Relaxed structures from a DFT study of interstitial Co in HfSiO4 (I41/amd)

They can include metastable forms and reference structures, such as a clean host or a free molecule. Learned potentials proposed many of the starting structures, and made any amorphous part.

A periodic cell (CoHf42O168Si42, charge +2, atomic moments summing to 2.9 μB), relaxed in r2SCAN:
253
Lattice="-13.1625 0 5.9708 -6.5812 -13.1625 0 3.2906 3.2906 14.927" pbc="T T T"
O -4.507 -8.231 0.341
Si -3.291 -4.921 0.743
O -6.68 -10.263 1.128
O -6.818 -12.719 1.192
O -9.861 -12.729 1.824
O -3.288 -6.135 1.825
O -3.297 -3.707 1.825
Si -6.716 -11.417 2.238
Si -6.584 -4.918 2.246
Hf -3.333 -1.642 2.249
O -5.364 -8.231 2.645
O -1.22 -1.687 2.633
O -7.798 -8.219 2.658
O -5.38 -1.633 2.659
O -11.95 -11.519 3.313
O -7.799 -4.923 3.326
O -5.366 -4.928 3.323
O -7.816 -11.434 3.389
Hf -9.901 -11.503 3.742
Si -6.576 -8.225 3.732
Hf -9.872 -4.938 3.736
Hf -3.294 -4.923 3.735
Si -6.597 -1.643 3.736
O -9.882 -9.441 4.145
O -9.876 -7.007 4.147
O -3.295 -6.999 4.143
O -3.292 -2.85 4.141
O -3.277 -0.42 4.141
O -9.907 -2.849 4.169
O -13.154 -9.45 4.807
O -6.543 -9.464 4.792
O -13.164 -7.023 4.807
O -6.58 -7.016 4.817
O -6.578 -2.857 4.817
O -6.595 -0.426 4.816
O -0.02 -0.397 4.785
Hf -13.136 -11.513 5.211
Si -9.873 -8.225 5.225
Hf -13.165 -4.977 5.205
Hf -6.576 -4.937 5.227
Si -9.857 -1.627 5.231
Si -3.274 -1.637 5.223
Hf -6.615 -11.511 5.279
O -11.086 -11.522 5.641
O -15.22 -11.437 5.567
O -11.095 -4.941 5.643
O -8.656 -4.94 5.639
O -4.504 -4.93 5.637
O -2.072 -4.924 5.634
O -8.661 -11.519 5.662
O -17.715 -11.614 5.869
O -15.237 -8.225 6.298
O -11.088 -8.231 6.306
O -8.65 -8.238 6.298
O -4.512 -8.211 6.31
O -8.651 -1.69 6.323
O -11.099 -1.552 6.323
O -4.491 -1.635 6.299
O -2.054 -1.643 6.295
Si -9.878 -11.522 6.734
Si -16.32 -11.419 6.718
Hf -13.16 -8.236 6.719
Hf -6.581 -8.215 6.722
Si -9.872 -4.966 6.712
Si -3.287 -4.931 6.717
Hf -13.314 -1.767 6.667
Hf -6.537 -1.652 6.709
O -13.167 -10.31 7.13
O -6.581 -10.303 7.13
O -13.164 -6.166 7.124
O -6.583 -6.149 7.131
O -13.158 -3.744 7.129
O -6.572 -3.717 7.131
O -6.593 0.425 7.132
O 0.007 0.436 7.129
Co -11.518 0.114 7.464
O -16.355 -10.265 7.829
O -9.879 -10.305 7.804
O -9.869 -6.168 7.8
O -3.289 -6.146 7.8
O -9.876 -3.744 7.797
O -3.283 -3.714 7.796
O -9.636 0.442 7.763
O -3.29 0.422 7.803
Si -13.145 -11.522 8.214
Hf -16.447 -8.181 8.214
Hf -9.873 -8.241 8.21
Hf -3.293 -8.215 8.211
Si -13.162 -4.965 8.215
Si -6.577 -4.934 8.213
Hf -3.264 -1.648 8.216
Si 0 1.648 8.22
Hf -9.718 -1.767 8.26
O -14.379 -8.219 8.624
O -11.947 -8.233 8.622
O -7.796 -8.228 8.62
O -5.364 -8.222 8.627
O -7.735 -1.674 8.636
O -11.934 -1.552 8.604
O -5.328 -1.64 8.62
O -1.197 -1.643 8.617
O -18.484 -11.614 9.058
O -14.354 -11.51 9.313
O -11.934 -11.521 9.291
O -14.378 -4.937 9.287
O -11.939 -4.942 9.282
O -7.8 -4.928 9.287
O -5.363 -4.937 9.293
O -1.217 1.645 9.292
O 1.215 1.651 9.295
Hf -16.38 -11.471 9.74
Si -13.161 -8.225 9.703
Si -6.583 -8.224 9.704
Hf -9.867 -4.977 9.719
Hf -3.288 -4.928 9.701
Si -13.177 -1.627 9.697
Si -6.517 -1.646 9.721
Si 0.015 -1.641 9.701
Hf -3.287 1.64 9.71
O -16.463 -9.429 10.129
O -9.873 -9.449 10.116
O -9.874 -7.021 10.116
O -3.268 -7.005 10.128
O -9.844 -2.863 10.116
O -3.279 -2.859 10.117
O -9.848 -0.432 10.083
O -3.275 -0.429 10.12
O -13.166 -9.44 10.785
O -6.582 -9.439 10.785
O -13.161 -7.006 10.78
O -6.586 -7.008 10.784
O -6.551 -2.861 10.792
O -13.127 -2.848 10.758
O -6.559 -0.423 10.784
O 0.012 -0.426 10.781
Hf -13.142 -11.51 11.209
Si -16.459 -8.205 11.204
Si -9.88 -8.237 11.196
Si -3.27 -8.222 11.201
Hf -13.161 -4.937 11.191
Hf -6.576 -4.934 11.199
Si -9.859 -1.631 11.194
Si -3.281 -1.644 11.199
Hf -0.009 1.647 11.194
O -17.674 -11.515 11.558
O -15.249 -11.505 11.609
O -11.083 -4.933 11.6
O -8.655 -4.94 11.605
O -4.504 -4.927 11.608
O -2.069 -4.922 11.604
O -4.507 1.647 11.609
O -2.077 1.65 11.611
O 2.068 1.659 11.614
O -15.241 -8.215 12.276
O -11.096 -8.227 12.273
O -8.664 -8.226 12.274
O -4.5 -8.218 12.275
O -11.086 -1.628 12.255
O -8.645 -1.63 12.271
O -4.498 -1.64 12.279
O -2.068 -1.644 12.279
Si -16.478 -11.509 12.683
Hf -13.166 -8.22 12.684
Hf -6.607 -8.218 12.675
Si -9.87 -4.931 12.687
Si -3.285 -4.915 12.68
Hf -13.151 -1.649 12.689
Hf -6.568 -1.643 12.697
Hf -0.002 -1.648 12.685
Si -3.293 1.651 12.69
O -13.171 -10.296 13.102
O -6.602 -10.294 13.101
O -13.162 -6.145 13.094
O -6.581 -6.147 13.1
O -13.156 -3.714 13.089
O -6.585 -3.714 13.101
O -6.589 0.435 13.101
O -0.027 0.429 13.093
O -16.48 -10.293 13.761
O -9.886 -10.295 13.766
O -9.876 -6.146 13.765
O -3.281 -6.139 13.755
O -9.871 -3.709 13.759
O -3.286 -3.708 13.771
O -9.894 0.436 13.757
O -3.298 0.436 13.77
Hf -3.366 -8.18 14.143
Hf -9.881 -8.221 14.173
Si -13.16 -4.93 14.175
Si -6.584 -4.93 14.18
Hf -9.862 -1.641 14.178
Hf -3.288 -1.629 14.181
Si -0.062 1.646 14.164
Si -6.596 1.651 14.181
O -14.383 -8.225 14.588
O -11.949 -8.222 14.59
O -7.813 -8.224 14.591
O -5.393 -8.214 14.571
O -11.936 -1.642 14.585
O -7.795 -1.635 14.596
O -5.363 -1.635 14.598
O -1.215 -1.638 14.593
O 1.156 1.62 15.248
O -14.374 -4.929 15.257
O -11.946 -4.929 15.257
O -7.798 -4.931 15.261
O -5.366 -4.921 15.259
O -7.811 1.649 15.264
O -5.385 1.65 15.267
O -1.252 1.656 15.264
Si -13.167 -8.224 15.661
Si -6.602 -8.221 15.669
Hf -9.871 -4.93 15.667
Hf -3.298 -4.887 15.669
Si -6.58 -1.637 15.678
Hf -9.879 1.65 15.674
Hf -3.316 1.652 15.671
O -16.434 -9.439 16.097
O -9.874 -9.442 16.079
O -9.867 -7.004 16.078
O -9.87 -2.856 16.082
O -3.291 -2.843 16.091
O -9.869 -0.42 16.087
O -3.295 -0.415 16.092
O -13.171 -9.436 16.753
O -13.166 -7.013 16.751
O -6.579 -7.009 16.753
O -13.154 -2.858 16.751
O -6.581 -2.852 16.759
O -6.586 -0.422 16.764
Si -9.868 -8.223 17.146
Hf -13.164 -4.925 17.158
Hf -6.585 -4.926 17.164
Si -9.871 -1.642 17.162
Hf -6.592 1.643 17.166
O -11.095 -4.949 17.58
O -8.658 -4.936 17.573
O -4.526 1.647 17.589
O -8.656 1.662 17.597
O -11.084 -8.227 18.22
O -11.086 -1.65 18.245
O -8.658 -1.643 18.25
O -15.235 -8.228 18.296
Hf -13.132 -8.22 18.603
Si -9.873 -4.946 18.651
Si -9.881 1.66 18.66
O -13.201 -6.175 19.09
O -13.162 -3.726 19.066
O -6.561 2.893 19.099
O -9.897 0.427 19.738
O -9.894 2.858 19.771
Si -13.169 -4.936 20.15
O -11.942 -1.634 20.565

A periodic cell (CoHf42O168Si42, charge +4, atomic moments summing to 0.9 μB), relaxed in r2SCAN:
253
Lattice="-13.1625 0 5.9708 -6.5812 -13.1625 0 3.2906 3.2906 14.927" pbc="T T T"
O -4.506 -8.26 0.344
Si -3.287 -4.925 0.745
O -6.734 -10.288 1.112
O -6.77 -12.774 1.183
O -9.843 -12.734 1.827
O -3.287 -6.143 1.824
O -3.295 -3.71 1.827
Si -6.725 -11.442 2.21
Si -6.585 -4.924 2.249
Hf -3.336 -1.649 2.259
O -5.366 -8.259 2.641
O -1.193 -1.675 2.625
O -7.798 -8.23 2.662
O -5.384 -1.633 2.664
O -11.936 -11.526 3.315
O -7.802 -4.924 3.33
O -5.366 -4.934 3.325
O -7.766 -11.455 3.404
Hf -9.894 -11.507 3.738
Si -6.575 -8.241 3.734
Hf -9.874 -4.931 3.749
Hf -3.291 -4.925 3.736
Si -6.605 -1.646 3.736
O -9.878 -9.448 4.146
O -9.876 -7.006 4.148
O -3.3 -7.006 4.138
O -3.289 -2.85 4.139
O -3.267 -0.42 4.141
O -9.954 -2.823 4.202
O -13.16 -9.461 4.805
O -6.53 -9.487 4.789
O -13.166 -7.03 4.804
O -6.579 -7.028 4.817
O -6.583 -2.858 4.82
O -6.607 -0.426 4.816
O -0.016 -0.366 4.801
Hf -13.145 -11.517 5.215
Si -9.872 -8.228 5.223
Hf -13.163 -4.987 5.202
Hf -6.578 -4.94 5.225
Si -9.872 -1.576 5.232
Si -3.267 -1.639 5.223
Hf -6.659 -11.504 5.347
O -15.272 -11.459 5.55
O -11.103 -11.529 5.638
O -11.097 -4.947 5.643
O -8.658 -4.933 5.643
O -4.503 -4.933 5.638
O -2.069 -4.923 5.631
O -8.687 -11.515 5.667
O -17.794 -11.734 6.078
O -15.238 -8.235 6.293
O -11.088 -8.233 6.303
O -8.649 -8.243 6.296
O -4.517 -8.212 6.31
O -8.679 -1.676 6.332
O -4.489 -1.634 6.295
O -2.045 -1.646 6.293
O -11.143 -1.405 6.325
Hf -13.341 -1.773 6.638
Si -9.906 -11.525 6.74
Si -16.312 -11.443 6.745
Hf -13.163 -8.239 6.715
Hf -6.58 -8.205 6.729
Si -9.876 -4.963 6.713
Si -3.284 -4.932 6.716
Hf -6.536 -1.656 6.702
O -13.181 -10.317 7.127
O -13.167 -6.164 7.12
O -6.584 -6.147 7.131
O -13.133 -3.73 7.138
O -6.572 -3.716 7.131
O -6.614 0.422 7.13
O -6.6 -10.301 7.151
O -0.009 0.438 7.153
Co -11.518 0.138 7.463
O -16.304 -10.289 7.843
O -9.894 -10.307 7.806
O -9.866 -6.164 7.802
O -3.288 -6.149 7.797
O -9.901 -3.729 7.788
O -3.283 -3.715 7.794
O -9.686 0.388 7.773
O -3.301 0.419 7.806
Si -13.146 -11.527 8.213
Hf -16.445 -8.189 8.21
Hf -9.873 -8.243 8.208
Hf -3.292 -8.218 8.209
Si -13.158 -4.963 8.212
Si -6.578 -4.931 8.214
Hf -3.259 -1.65 8.216
Si -0.011 1.65 8.244
Hf -9.692 -1.772 8.291
O -14.38 -8.219 8.622
O -11.948 -8.234 8.618
O -7.797 -8.224 8.622
O -5.362 -8.219 8.631
O -7.723 -1.677 8.641
O -5.322 -1.639 8.617
O -1.196 -1.648 8.619
O -11.891 -1.405 8.601
O -18.406 -11.734 8.848
O -14.359 -11.536 9.31
O -11.939 -11.523 9.291
O -14.375 -4.931 9.284
O -11.936 -4.947 9.281
O -7.802 -4.92 9.285
O -5.362 -4.941 9.293
O -1.228 1.645 9.308
O 1.209 1.654 9.304
Si -13.162 -8.226 9.7
Si -6.583 -8.224 9.705
Hf -9.867 -4.983 9.721
Hf -3.286 -4.933 9.701
Si -13.161 -1.575 9.695
Si -6.502 -1.648 9.727
Si 0.016 -1.641 9.703
Hf -3.293 1.636 9.717
Hf -16.359 -11.481 9.756
O -9.872 -9.454 10.115
O -16.478 -9.44 10.126
O -9.872 -7.025 10.115
O -3.247 -7.007 10.133
O -9.845 -2.864 10.123
O -3.279 -2.864 10.118
O -9.815 -0.432 10.104
O -3.276 -0.433 10.125
O -13.081 -2.822 10.725
O -13.171 -9.445 10.778
O -6.585 -9.439 10.787
O -13.161 -7.004 10.774
O -6.588 -7.008 10.786
O -6.542 -2.864 10.794
O -6.553 -0.425 10.789
O 0.009 -0.428 10.783
Si -16.467 -8.212 11.2
Si -9.88 -8.242 11.193
Si -3.252 -8.224 11.207
Hf -13.157 -4.929 11.178
Hf -6.572 -4.935 11.201
Si -3.279 -1.65 11.202
Si -9.85 -1.634 11.208
Hf -6.561 1.647 11.214
Hf -0.013 1.644 11.202
O -17.694 -11.519 11.534
O -15.256 -11.5 11.614
O -11.082 -4.935 11.599
O -8.652 -4.944 11.606
O -4.501 -4.936 11.612
O -2.065 -4.925 11.601
O -4.512 1.642 11.611
O -2.082 1.645 11.618
O 2.062 1.645 11.607
O -15.245 -8.221 12.267
O -11.097 -8.229 12.264
O -8.665 -8.229 12.274
O -4.495 -8.217 12.269
O -2.064 -1.654 12.281
O -11.081 -1.624 12.261
O -8.639 -1.643 12.284
O -4.495 -1.647 12.284
Si -16.499 -11.509 12.675
Hf -13.17 -8.22 12.669
Hf -6.611 -8.224 12.669
Si -9.869 -4.933 12.686
Si -3.279 -4.923 12.681
Hf 0 -1.653 12.69
Hf -13.143 -1.65 12.691
Hf -6.566 -1.646 12.702
Si -3.299 1.645 12.694
O -13.171 -10.298 13.099
O -6.609 -10.298 13.101
O -6.576 -6.157 13.106
O -13.162 -6.143 13.085
O -13.156 -3.711 13.074
O -6.583 -3.718 13.105
O -6.591 0.434 13.102
O -0.036 0.424 13.097
O -9.911 0.435 13.75
O -16.504 -10.294 13.753
O -9.893 -10.3 13.767
O -3.268 -6.152 13.754
O -9.875 -6.149 13.762
O -9.869 -3.711 13.76
O -3.281 -3.719 13.776
O -3.302 0.43 13.773
Hf -3.39 -8.191 14.125
Hf -9.881 -8.225 14.167
Si -13.159 -4.927 14.164
Si -6.581 -4.935 14.182
Hf -9.859 -1.642 14.182
Hf -3.285 -1.636 14.184
Si -0.079 1.641 14.164
Si -6.6 1.65 14.18
O -14.382 -8.224 14.571
O -11.944 -8.22 14.572
O -7.812 -8.229 14.592
O -5.39 -8.243 14.574
O -11.936 -1.644 14.586
O -7.792 -1.631 14.607
O -5.361 -1.636 14.606
O -1.213 -1.649 14.596
O -14.372 -4.923 15.249
O -11.945 -4.923 15.247
O 1.142 1.615 15.247
O -7.796 -4.936 15.263
O -5.364 -4.925 15.261
O -7.817 1.648 15.26
O -5.39 1.645 15.267
O -1.261 1.654 15.27
Si -13.163 -8.223 15.633
Si -6.604 -8.229 15.67
Hf -9.871 -4.934 15.665
Hf -3.299 -4.897 15.672
Si -6.577 -1.636 15.687
Hf -9.887 1.65 15.67
Hf -3.325 1.646 15.674
O -16.42 -9.441 16.1
O -9.868 -9.447 16.077
O -9.855 -7.008 16.073
O -9.869 -2.861 16.083
O -3.29 -2.853 16.097
O -9.867 -0.422 16.086
O -3.294 -0.421 16.094
O -13.161 -9.435 16.726
O -13.154 -7.011 16.726
O -6.567 -7.017 16.755
O -13.152 -2.86 16.751
O -6.578 -2.854 16.765
O -6.583 -0.421 16.778
Si -9.843 -8.227 17.139
Hf -13.166 -4.917 17.149
Hf -6.583 -4.927 17.167
Si -9.87 -1.644 17.161
Hf -6.601 1.64 17.162
O -11.099 -4.96 17.578
O -8.658 -4.943 17.575
O -4.537 1.642 17.592
O -8.661 1.666 17.591
O -11.062 -8.224 18.212
O -11.086 -1.656 18.244
O -8.658 -1.647 18.249
O -15.219 -8.234 18.318
Hf -13.09 -8.215 18.532
Si -9.876 -4.956 18.649
Si -9.888 1.655 18.649
O -13.217 -6.2 19.092
O -13.163 -3.74 19.066
O -6.566 2.923 19.08
O -9.894 0.423 19.732
O -9.927 2.856 19.753
Si -13.171 -4.954 20.147
O -11.937 -1.633 20.567

A periodic cell (CoHf42O168Si42, charge -3), relaxed in r2SCAN:
253
Lattice="-13.1625 0 5.9708 -6.5812 -13.1625 0 3.2906 3.2906 14.927" pbc="T T T"
O -4.511 -8.183 0.354
Si -3.273 -4.926 0.738
O -6.581 -12.726 1.171
O -6.597 -10.286 1.178
O -9.88 -12.731 1.802
O -3.291 -6.137 1.829
O -3.284 -3.717 1.823
Si -6.581 -4.885 2.217
Hf -3.378 -1.633 2.24
Si -6.605 -11.507 2.251
O -7.801 -8.227 2.664
O -5.364 -8.215 2.668
O -5.392 -1.605 2.666
O -1.233 -1.64 2.653
O -11.979 -11.563 3.304
O -7.822 -11.516 3.328
O -5.387 -11.501 3.335
O -7.796 -5.025 3.306
O -5.372 -4.88 3.322
Si -6.817 -1.477 3.643
Hf -9.948 -11.526 3.727
Si -6.584 -8.2 3.744
Hf -9.853 -4.93 3.716
Hf -3.299 -4.915 3.725
O -9.885 -7.01 4.145
O -3.285 -2.861 4.144
O -9.876 -9.441 4.151
O -3.291 -6.996 4.154
O -9.857 -2.855 4.17
O -3.293 -0.424 4.161
O -6.583 -9.427 4.817
O -13.158 -6.997 4.796
O -6.567 -6.991 4.826
O -6.68 -2.787 4.824
O 0.003 -0.425 4.813
O -13.085 -9.4 4.881
O -6.26 -0.477 4.999
Hf -13.2 -11.578 5.17
Hf -6.603 -11.506 5.221
Si -9.871 -8.222 5.226
Hf -13.145 -4.933 5.219
Hf -6.589 -4.831 5.193
Si -9.869 -1.623 5.232
Si -3.284 -1.649 5.228
O -11.095 -11.478 5.635
O -11.083 -4.931 5.641
O -8.652 -4.933 5.634
O -4.503 -4.918 5.636
O -2.069 -4.933 5.64
O -17.701 -11.462 5.691
O -15.264 -11.506 5.708
O -8.656 -11.514 5.651
O -15.242 -8.198 6.316
O -11.069 -8.201 6.327
O -8.65 -8.224 6.302
O -4.498 -8.221 6.314
O -11.093 -1.645 6.313
O -8.672 -1.595 6.334
O -2.044 -1.638 6.289
O -4.436 -1.732 6.368
Si -9.886 -11.507 6.711
Hf -13.153 -8.237 6.713
Hf -6.574 -8.2 6.707
Si -9.864 -4.928 6.713
Si -3.288 -4.937 6.716
Hf -13.175 -1.639 6.723
Hf -6.548 -1.626 6.672
Si -16.48 -11.499 6.762
O -6.574 -10.29 7.13
O -6.579 -6.152 7.143
O -13.154 -6.148 7.13
O -13.152 -3.713 7.136
O -6.569 -3.718 7.129
O 0.011 0.435 7.131
O -13.18 -10.277 7.161
O -6.628 0.427 7.193
O -16.475 -10.279 7.835
O -9.874 -10.294 7.799
O -3.29 -6.158 7.792
O -9.86 -6.143 7.797
O -9.868 -3.716 7.798
O -3.263 -3.736 7.811
O -9.915 0.449 7.84
O -3.303 0.433 7.789
Si -13.188 -11.5 8.218
Si -6.564 -11.507 8.209
Hf -16.456 -8.209 8.226
Hf -9.87 -8.221 8.209
Hf -3.28 -8.234 8.217
Si -13.16 -4.933 8.208
Si -6.574 -4.93 8.205
Hf -3.288 -1.653 8.205
Hf -9.869 -1.635 8.208
O -14.387 -8.212 8.636
O -11.943 -8.214 8.633
O -7.796 -8.222 8.619
O -5.358 -8.224 8.623
O -5.352 -1.651 8.643
O -11.953 -1.643 8.629
O -1.206 -1.642 8.615
O -7.819 -1.657 8.653
O -14.397 -11.491 9.316
O -11.959 -11.501 9.29
O -14.375 -4.932 9.29
O -11.943 -4.935 9.291
O -7.792 -4.925 9.29
O -5.358 -4.927 9.289
O -1.208 1.65 9.278
O 1.229 1.649 9.293
Hf -16.471 -11.509 9.731
Si -13.165 -8.216 9.706
Si -6.578 -8.224 9.695
Hf -9.867 -4.932 9.7
Hf -3.28 -4.934 9.7
Si -13.179 -1.64 9.698
Si -6.585 -1.646 9.696
Si 0.009 -1.642 9.695
Hf -3.294 1.643 9.691
O -16.453 -9.431 10.135
O -9.873 -9.441 10.109
O -9.868 -7.006 10.103
O -3.294 -7.006 10.114
O -9.879 -2.867 10.122
O -3.278 -2.865 10.111
O -9.878 -0.426 10.132
O -3.279 -0.432 10.102
O -13.165 -9.434 10.781
O -6.581 -9.442 10.77
O -13.168 -6.999 10.783
O -6.577 -7.001 10.765
O -13.16 -2.86 10.78
O -6.577 -2.861 10.786
O -6.588 -0.428 10.777
O 0.011 -0.422 10.768
Hf -13.166 -11.515 11.186
Si -16.446 -8.212 11.206
Si -9.876 -8.222 11.188
Si -3.297 -8.22 11.199
Hf -13.16 -4.933 11.195
Hf -6.573 -4.93 11.192
Si -9.87 -1.65 11.199
Si -3.283 -1.644 11.185
Hf 0.011 1.652 11.189
O -17.677 -11.514 11.621
O -15.247 -11.522 11.621
O -11.083 -4.947 11.609
O -8.652 -4.944 11.609
O -4.499 -4.93 11.604
O -2.072 -4.924 11.606
O -4.509 1.614 11.565
O -2.074 1.63 11.579
O 2.086 1.648 11.617
O -11.103 -8.203 12.243
O -8.644 -8.212 12.241
O -4.506 -1.653 12.25
O -15.229 -8.217 12.282
O -4.523 -8.227 12.265
O -11.084 -1.654 12.278
O -8.649 -1.655 12.271
O -2.057 -1.646 12.251
Hf -13.145 -8.23 12.7
Hf -6.578 -8.214 12.677
Si -9.868 -4.945 12.695
Si -3.286 -4.935 12.69
Hf -13.153 -1.638 12.683
Hf -6.569 -1.645 12.683
Hf 0.02 -1.63 12.677
Si -9.879 1.637 12.705
Si -3.299 1.632 12.662
O -13.168 -10.306 13.077
O -6.595 -10.295 13.099
O -13.156 -6.149 13.106
O -6.547 -6.133 13.07
O -13.15 -3.718 13.101
O -6.583 -3.719 13.104
O -6.578 0.424 13.084
O 0.015 0.436 13.082
O -9.915 -10.281 13.659
O -3.299 0.413 13.721
O -16.451 -10.302 13.774
O -9.867 -6.161 13.774
O -3.298 -6.145 13.774
O -9.872 -3.729 13.764
O -3.282 -3.722 13.768
O -9.874 0.412 13.771
Hf -9.823 -8.262 14.188
Hf -3.297 -8.222 14.189
Si -13.153 -4.933 14.185
Si -6.582 -4.942 14.178
Hf -9.862 -1.675 14.19
Hf -3.25 -1.64 14.166
Si -6.584 1.643 14.163
Si 0.002 1.644 14.178
O -7.72 -8.106 14.51
O -1.159 -1.688 14.543
O -11.947 -8.262 14.593
O -14.371 -8.217 14.599
O -5.338 -8.23 14.604
O -7.786 -1.672 14.577
O -5.351 -1.659 14.586
O -11.938 -1.648 14.59
O -7.801 1.632 15.223
O -5.352 1.646 15.211
O 1.227 1.656 15.241
O -7.802 -4.976 15.251
O -14.373 -4.924 15.258
O -11.941 -4.939 15.267
O -5.367 -4.947 15.258
O -1.206 1.593 15.251
Si -13.152 -8.215 15.689
Si -6.578 -8.215 15.662
Hf -9.875 -5.057 15.702
Hf -3.298 -4.918 15.687
Si -6.572 -1.693 15.662
Hf -9.827 1.63 15.702
O -9.427 -9.44 15.836
Hf -3.307 1.637 15.755
O -3.06 -0.527 15.934
O -16.444 -9.437 16.091
O -9.945 -7.128 16.097
O -9.863 -2.905 16.089
O -3.301 -2.877 16.111
O -9.862 -0.463 16.079
O -13.186 -6.975 16.745
O -13.153 -2.857 16.744
O -6.59 -2.919 16.727
O -13.227 -9.418 16.781
O -6.583 -7.013 16.756
O -6.603 -0.511 16.758
Si -9.962 -8.51 17.144
Hf -6.582 -4.954 17.174
Hf -13.151 -4.926 17.174
Si -9.857 -1.682 17.159
Hf -6.396 1.583 17.159
O -4.37 0.781 17.412
O -11.088 -4.95 17.601
O -8.658 -4.979 17.574
O -8.639 1.628 17.561
Co -11.536 -9.765 17.946
O -8.648 -1.669 18.248
O -11.076 -1.647 18.238
O -15.274 -8.177 18.273
O -11.109 -7.827 18.391
Hf -13.203 -8.121 18.73
Si -9.861 -4.957 18.674
Si -9.836 1.645 18.651
O -13.218 -6.073 19.09
O -13.141 -3.68 19.073
O -6.646 2.924 19.125
O -9.857 0.431 19.739
O -9.854 2.867 19.735
Si -13.171 -4.874 20.171
O -11.915 -1.625 20.572

A periodic cell (CoHf16O64Si16, charge +2, atomic moments summing to 2.9 μB), relaxed in r2SCAN with forces of up to 0.37 eV/Å left:
97
Lattice="6.5812 -6.5812 5.9708 6.5812 6.5812 5.9708 -6.5812 -6.5812 5.9708" pbc="T T T"
O -1.206 -1.664 2.635
O 1.206 -1.673 2.646
Si 0.002 -1.669 3.733
Hf 3.269 1.636 3.725
O 3.297 -2.869 4.132
O 3.288 -0.433 4.141
O -0.019 -2.885 4.811
O -0.001 -0.451 4.799
Hf 0.018 -4.954 5.241
Si 3.287 -1.656 5.215
O -2.079 -5.022 5.634
O 4.472 -4.96 5.645
O 2.058 -4.94 5.632
O -4.522 -4.846 5.55
O 2.051 1.628 5.656
O 4.488 1.689 5.657
O 2.075 -1.66 6.299
O 4.509 -1.684 6.295
Si -3.32 -4.929 6.692
Si 3.254 -4.943 6.718
Hf 0.01 -1.676 6.719
Si 3.268 1.645 6.729
Hf 6.588 4.898 6.718
Hf 6.562 -1.639 6.757
O 0.024 -6.193 7.141
O 6.571 -6.173 7.132
O -0.019 -3.751 7.127
O 6.567 -3.745 7.097
O 6.595 0.412 7.139
O 6.586 2.846 7.136
O -3.377 -6.156 7.755
O 3.265 -6.162 7.786
O -3.295 -3.717 7.77
O 3.267 -3.739 7.795
O 3.343 0.4 7.787
O 3.226 2.838 7.869
Hf -3.339 -8.232 8.19
Hf 3.374 -8.176 8.163
Si -0.017 -4.963 8.212
Si 6.57 -4.941 8.209
Hf 3.278 -1.697 8.186
Si 6.627 1.628 8.203
O -1.268 -8.157 8.566
O -1.225 -1.672 8.639
O 1.211 -1.661 8.619
O 5.357 -1.667 8.622
O 7.787 -1.668 8.605
O 1.2 -8.253 8.745
O -1.243 -4.965 9.281
O 1.195 -4.965 9.297
O 5.348 -4.948 9.277
O 7.782 -4.935 9.288
O 5.417 1.611 9.29
O 7.817 1.638 9.294
Si -0.155 -8.109 9.698
Hf 3.274 -4.944 9.707
Si -0.004 -1.679 9.699
Si 6.579 -1.67 9.696
Hf 3.459 1.451 9.685
Hf 9.854 1.637 9.69
Co 1.602 -9.852 9.86
O 3.328 -7.021 10.092
O 3.271 -2.905 10.102
O 9.84 -2.874 10.113
O 3.282 -0.502 10.105
O 9.85 -0.441 10.126
O 3.438 -9.449 10.159
O -0.092 -9.445 10.709
O -0.096 -6.986 10.822
O -0.002 -2.882 10.786
O 6.576 -2.88 10.785
O -0.006 -0.469 10.794
O 6.582 -0.452 10.776
Si 3.354 -8.172 11.225
Hf 6.565 -4.968 11.175
Hf -0.017 -4.92 11.204
Si 3.275 -1.712 11.192
Si 9.845 -1.663 11.197
Hf -0.11 -11.644 11.252
O 2.062 -4.961 11.608
O 4.497 -4.953 11.605
O 2.056 -8.25 12.198
O 4.525 -8.192 12.315
O 2.058 -1.681 12.263
O 4.493 -1.68 12.252
O 8.649 -1.669 12.31
O 11.077 -1.665 12.271
Hf 6.545 -1.667 12.638
Si 3.281 -4.953 12.687
O 6.544 -6.189 13.074
O 6.562 -3.728 13.14
O 3.274 -6.171 13.767
O 3.292 -3.732 13.762
Si 6.52 -4.997 14.15
Hf 3.295 -8.237 14.199
O 7.791 -5.048 15.216
O 5.358 -4.991 15.28
